C₂PbSi (#156) by PET-OMat-S (machine-learned potential) -> ΔHf 0.85 eV atom⁻¹
RuAl3Cu2 (P4mm), at 1.5 GPa by PBE -> V/N 14.1 Å^3/atom
BiCs₂F₆Na (#123) by PET-MAD-S 1.6 (machine-learned potential) -> ΔHf -2.82 eV atom⁻¹
TiBiFe2O6 (R3) by SevenNet-l3i5 (machine-learned potential) -> lowest Γ-point phonon frequency excluding acoustic modes (imaginary reported as negative) 97.55 cm-1
F₅Li₂Mn (#15), uniaxial strain ∥ [010]: +1% by PBEsol (remark: not the ground state) -> largest local spin magnetic moment μ_spin 3.155 μB, strain energy per atom 0.243 meV/atom, axial stress under uniaxial loading (tensile positive) 0.740 GPa
α-cristobalite-type CO2 (P41212), at 6 GPa by PBEsol -> V/N 7.2 Å^3/atom [measured: CO2 (Pa-3) at ambient pressure: volume 14.82 Å³/atom (150 K, diffraction)]
ordered Hf₀.₅Zr₀.₅O₂ (#14) by SCAN (remark: doubtful: it includes the strain energy of another functional's geometry) -> relative energy E_rel (reference: C2/m structure) 9.25 meV/atom
ordered Ga₀.₅Al₀.₅N (#156), (101̄0)-plane biaxial strain: -0.8% by PBE -> calculated bandgap 2.67 eV
Mo3Ti (Pm-3n) by PET-OMat-S (machine-learned potential) -> vL (polycrystal) 6.086 km s⁻¹, aggregate shear-wave velocity VS 3.194 km s⁻¹, Debye temperature from elastic wave velocities 421.8 K
Al₃Ru₂Ti₃ (#25) by PBEsol (remark: doubtful: it includes the strain energy of another functional's geometry) -> ΔHf -0.48 eV atom⁻¹
Na₂O (#62), uniaxial strain ∥ [100]: +3% by PBE -> strain energy per atom 2.837 meV/atom, axial stress under uniaxial loading (tensile positive) 2.188 GPa
CSi (#194) by revTPSS -> ΔHf 0.31 eV atom⁻¹ [measured: CSi (β, cubic, F-43m): formation enthalpy -65.3 kJ/mol (298 K)]
Ge₄Si₂Ta₃ (#21), uniaxially strained by +2% along [001], zero transverse strain by PBEsol (remark: doubtful) -> strain energy per atom 7.963 meV/atom
beta-Sn (#141), uniaxial strain ∥ [110]: -1.6% by PBE -> strain averaged over the two transverse directions 0.485 %
SeTeW, two-dimensional structure by r²SCAN (remark: doubtful) -> E_vac − E_VBM 5.50 eV
GeSi₉TaW₄ (#107) by LDA -> calculated bandgap 0.00 eV